Simulation summary

Formula	Symmetry	Case	experiment	Functional	Remark	Result
ordered Cs0.6Rb0.4Br0.4I0.6	I4/mmm	under uniaxial strain of +2.4% in the [001] direction	-	GGA-PBEsol	-	calculated smallest direct gap 3.610 eV
L12 NiFe3	Pm-3m	+1% axial strain along [001] at fixed cross-section	-	WC	-	density of states within about 0.2 eV of the Fermi level 1.416 states/eV per atom; mean Fermi velocity 2.577 10⁵ m/s; spin polarisation near the Fermi level 18.62 %; largest spin moment on one atom 1.823 μB
PbSe	-	ultrathin sheet, in-plane uniaxial ε = +1%, ⊥ shortest lattice translation, other dimensions kept constant	-	HSE	-	calculated smallest direct gap 1.717 eV
BaZrAu4Al4	P4mm	at 8 GPa	-	r²SCAN	-	density of states within about 0.2 eV of the Fermi level 0.465 states/eV per atom
SnSi2Ge3	I-4m2	+1.5% biaxial strain in the (001) plane	-	GGA-PBEsol	doubtful: the gap is so narrow that the bands may be crossed or inverted	calculated band gap 0.1 eV
HfCa3CAs2	P-6m2	-	-	MACE-MPA-0 (machine-learned potential)	-	volume 25 Å³/atom
alpha-CoNaO2	-	-	highest zone-centre phonon 586.4 cm⁻¹ (alpha, three-layer hexagonal cell, powder, 300 K, Raman)	GGA-PBEsol	without LO-TO splitting	highest zone-center phonon frequency 577 cm-1
Ga2AlNAs2	I-4m2	-	-	PET-MAD-S 1.6 (machine-learned potential)	-	elastic constant C44 62.98 GPa; Poisson's ratio (Hill average) 0.261; Vickers hardness (empirical estimate) 7.825 GPa; longitudinal speed of sound in a polycrystal 5.690 km/s; transverse speed of sound in a polycrystal 3.234 km/s; elastic Debye temperature 405.1 K
PdCo4Fe5	P4/mmm	-	-	GGA-PBEsol	-	volume 11 Å³/atom
6H-perovskite Ru2Ba3NaO9	-	-	-	WC	not the ground state; doubtful: it includes the strain energy of another functional's geometry	formation energy -2.0 eV/atom
AlIn2Cu3O6	C2/m	P = 12 GPa	-	AM05	-	mean electron effective mass 0.49 m_e
ordered W0.25Mo0.75S2	Imm2	-	-	LDA	doubtful: it includes the strain energy of another functional's geometry	formation energy -1.2 eV/atom
t-HfO2	-	under biaxial strain of -0.8% in the (001) plane	-	SevenNet-l3i5 (machine-learned potential)	-	energy relative to the unstrained cell 2.532 meV/atom; mean in-plane stress, positive in tension -4.532 GPa
Al7P3Sb4	R3m	-	-	GGA-PBEsol	-	formation energy -0.2 eV/atom
ordered Hf0.5Ti0.5N	P-6m2	-	-	optB88-vdW	doubtful: it includes the strain energy of another functional's geometry	formation energy -1.9 eV/atom
SrBr2	P42/mnm	-	-	HSE	-	calculated band gap 5.7 eV